{"compound": "rhombohedral InCu₂Sn₄", "space_group": "#166", "system": "+2% biaxial strain in the (11-20) plane, other dimensions held", "method": "DFT (r2SCAN)", "remark": "without LO-TO splitting", "maximum zone-center phonon frequency (no LO-TO splitting) [cm-1]": 144}
{"compound": "2H-MoTe₂", "system": "+3.6% shear strain between [11-20] and [0001]", "experimental value": "unstrained MoTe2 (P63/mmc): highest zone-centre phonon 290 cm⁻¹ (micro-Raman)", "method": "rVV10", "remark": "without LO-TO splitting", "maximum zone-center phonon frequency (no LO-TO splitting) [cm-1]": 273}